Computed values

| Formula | Space group | System | Method | Remark | Result | experimental value |
|---|---|---|---|---|---|---|
| Cs2SnCl4I2 | I4/mmm | - | DFT-HSE06 | - | calculated smallest direct gap 2.345 eV; median energy of the optical transitions 8.989 eV | - |
| Pd3CuIn2 | P3m1 | - | BEEF-vdW | - | calculated band gap 0.00 eV | - |
| Hf4MnCu | P4/mmm | under uniaxial strain of +1% in the [100] direction | PET-OMat-S (machine-learned potential) | - | energy relative to the unstrained cell 0.824 meV/atom; uniaxial stress, positive in tension 1.466 GPa | - |
| Cu4P3Se4 | P-1 | - | DFT-HSE06 | - | calculated band gap 1.72 eV | - |
| RbCrS2O8 | P-3 | [0001]–[1-100] shear strain: +3.6% | Hartree-Fock | - | net magnetic moment 0.25 μB/atom | unstrained RbCrS2O8 (P-3): saturation moment per atom 0.25 μB (powder, 1.8 K, magnetisation against field) |
| zinc-blende CdS | F-43m | +0.75% shear strain between [110] and [001] | DFT (LDA) | - | calculated band gap 0.90 eV | unstrained CdS (sphalerite, F-43m): band gap 2.42 eV (298 K) |
| Heusler MnCo2Sb | Fm-3m | - | optB86b-vdW+SOC | - | density of states within about 0.2 eV of the Fermi level 0.712 states/eV per atom; largest spin moment on one atom 3.394 μB; largest orbital moment on one atom, in size 0.049 μB | - |
| GeSb2Se2Te2 | R-3m | - | DFT-HSE06 | doubtful: it includes the strain energy of another functional's geometry | formation energy 0.10 eV/atom | - |
| PbH3Br | Cmc2_1 | - | GLLB-SC | - | calculated smallest direct gap 5.588 eV | - |
| In2HfBr2I4 | C2/m | +3% biaxial strain in the (100) plane, other dimensions held | DFT-HSE06 | doubtful | hole mass (harmonic mean over directions) 1.103 m_e | - |
| alpha-As | - | 0.5 GPa | HSE12s | - | density of states within about 0.2 eV of the Fermi level 0.048 states/eV per atom | - |
| PtAg3Au3In5 | P3m1 | - | HSEsol | - | density of states within about 0.4 eV of the Fermi level 0.322 states/eV per atom | - |
| cubic perovskite SrVO3 | - | under uniaxial strain of +1.5% in the [110] direction | DFT-PBEsol | - | density of states within about 0.2 eV of the Fermi level 0.321 states/eV per atom; spin polarisation near the Fermi level 10.53 %; energy relative to the unstrained cell 2.151 meV/atom; uniaxial stress, positive in tension 4.309 GPa | - |
| Ca2AgBiSe4 | P2/m | - | WC | - | calculated smallest direct gap 0.682 eV | - |
| Co2Pt5Ge3Si5 | R3m | - | DFT-PBEsol | - | density of states within about 0.4 eV of the Fermi level 0.548 states/eV per atom | - |
| Ir2NbVO8 | Pmmm | - | BLYP | - | volume 11.5 Å³/atom | - |